Computed values

| compound | space group | case | experiment | method | remark | result |
|---|---|---|---|---|---|---|
| nickel monosilicide | P63/mmc | - | NiSi (Pnma): volume = 12.10 Å³/atom (diffraction) | GFN1-xTB (tight binding) | - | volume 16.5 Å³/atom |
| cadmium silicon arsenide | R3m | +1.2% (0001) biaxial strain | - | PET-MAD-S 1.6 (machine-learned potential) | - | energy relative to the unstrained cell 2.626 meV/atom; mean in-plane stress, positive in tension 1.344 GPa |
| Si2GeC | P63mc | +3% (0001) biaxial strain | - | r²SCAN+SOC | - | calculated band gap 0.00 eV |
| ReNbS2Se2 | P-6m2 | - | - | PBE+D3(BJ) | - | density 7.241 g/cm³; mean distance to the nearest neighbour 2.489 Å; lattice constant a 3.322 Å; lattice constant c 12.03 Å; mean distance from the Re site to its 6 nearest neighbours 2.403 Å |
| Sn2Si4C3Ge3 | P3m1 | - | - | GGA-PBE | - | calculated band gap 0.00 eV |
| LaPb2PS6 | C2/m | - | - | PET-MAD-S 1.6 (machine-learned potential) | - | lowest optical phonon at the zone centre (negative if imaginary) 14.01 cm⁻¹ |
| ordered Ge0.75Si0.25O2 | C2 | uniaxially strained by +3% along [100] | - | GGA-PBEsol | - | hole mass (harmonic mean over directions) 2.943 m_e |
| wurtzite InN | P63mc | +3% biaxial strain in the (0001) plane | InN (F-43m): highest zone-centre phonon = 457 cm⁻¹ (film, Raman scattering) | PBE+D3 | without LO-TO splitting | top optical phonon 516 cm-1 |
| SnMgO2 | P4mm | at 2 gigapascals | - | DFT-LDA | - | calculated band gap 1.13 eV |
| elpasolite dipotassium sodium hexafluoroaluminate | - | -1.5% (111) biaxial strain | unstrained K2NaAlF6 (cubic elpasolite, Fm-3m): a = 8.122 Å; unstrained K2NaAlF6 (elpasolite, Fm-3m): density = 2.99 g/cm³ (measured specific gravity) | GGA-PBEsol | - | lattice constant a 8.072 Å; density 3.060 g/cm³; mean distance to the nearest neighbour 2.060 Å; shortest distance from F to its first shell of neighbours 1.815 Å; longest distance from F to its first shell of neighbours 1.815 Å; strain normal to the (111) plane 1.160 % |
| GeTiO4 | Cmmm | - | - | LDA+U | - | volume 9.8 Å³/atom |
| PbAg2Te3 | Cc | - | - | GGA-PBEsol | - | density 6.684 g/cm³; mean distance to the nearest neighbour 2.745 Å; lattice constant a 7.885 Å; lattice constant b 13.62 Å; lattice constant c 7.930 Å; β of the conventional cell 109.9 ° |
| 4H-tin disulfide | - | -1.6% (0001) biaxial strain | - | CHGNet 0.3.0+D3(BJ) (machine-learned potential) | - | volume 22.3 Å³/atom |
| thortveitite-type Mg2As2O7 | C2/m | -1.5% biaxial strain in the (010) plane | - | PET-OMat-S (machine-learned potential) | - | lowest optical phonon at the zone centre (negative if imaginary) -105.2 cm⁻¹ |
| ZrLi2TeO6 | R3 | +1.6% equibiaxial strain in (0001), other strain components zero | - | LDA+SOC | doubtful | hole mass (harmonic mean over directions) 2.295 m_e |
| ordered InP0.375As0.625 | Pm | -2% (001) biaxial strain | - | GFN1-xTB (tight binding) | - | energy relative to the unstrained cell 6.409 meV/atom; mean in-plane stress, positive in tension -1.883 GPa |